Simulation summary

We ran PET-OMAD-S (machine-learned potential) on K2I3Cl (P-1) and found that its V/N is 43.4 Å³/atom. We ran MACE-MPA-0 (machine-learned potential) on zinc diphosphide (P63/mmc) and found that its V/N is 16.4 Å³/atom. In experiments on ZnP2 (P43212), the volume is 19.82 Å³/atom (diffraction). We ran GAM on Au3YGe (P4mm) and found that its V/N is 21.6 Å³/atom. When Ga5N2As3 (R3m) is calculated with PBEsol+D3, the V/N is 18.0 Å³/atom. We ran r2SCAN on MoNiP2 (P63/mmc) and found that its V/N is 13.4 Å³/atom. We ran MACE-MPA-0+D3(BJ) (machine-learned potential) on Sn3Zn2O8 (C2/m) and found that its V/N is 12.6 Å³/atom. We ran r²SCAN+rVV10 on CuAcTeO6 (P312) and found that its V/N is 13.8 Å³/atom. When Ta10CoRh (I4/mmm) is calculated with vdW-DF2, the V/N is 18.3 Å³/atom.